How well do first-principles methods describe Na3NpO4(OH)2·2H2O (P21/c)?

### Volume
| source | value | notes |
|---|---|---|
| measured | 10.60 Å³/atom | 100 K, diffraction |
| r2SCAN meta-GGA | 10.48 Å³/atom | calculated |